First-principles data

Hf3Ta2S6Se4 in P3m1, As substituting for Se (site 4 of 4), 1 in 12
functional: PBE+D3(BJ)
density of states within about 0.4 eV of the Fermi level: 0.344 states/eV per atom

ordered Sr0.5Ca0.5TiO3 in I-42m, (100) surface, t_film = 10.8 Å
functional: PBE
electron affinity: 3.76 eV

D023-ZrGa3, (100) surface, t_film = 4.0 Å
functional: r²SCAN
remark: doubtful
density of states within about 0.2 eV of the Fermi level: 0.462 states/eV per atom

PbSbO2Br in I4mm, (100) surface, 3.9 Å film
functional: PBE
electron affinity: 3.08 eV

MgAu2SiS4 in Pmn2_1, two-dimensional structure, 1 ML
functional: optB86b-vdW
remark: doubtful: it includes the strain energy of another functional's geometry
cleavage energy: 0.41 J/m²

NaCl-type TlBr, (110) surface, t_film = 9.3 Å
functional: PBEsol
computed smallest direct gap: 2.690 eV
measured: bulk TlBr (Pm-3m): smallest direct gap = 3.05 eV (optical)

Cu2InScO4 in P-3m1, neutral In vacancy, 32-atom cell, from the pure elements
functional: PBEsol
formation energy: 6.04 eV

Ge2Sb4Se3Te5 in Cm, sheet, 1 layer
functional: rev-vdW-DF2
remark: doubtful
electron affinity: 5.42 eV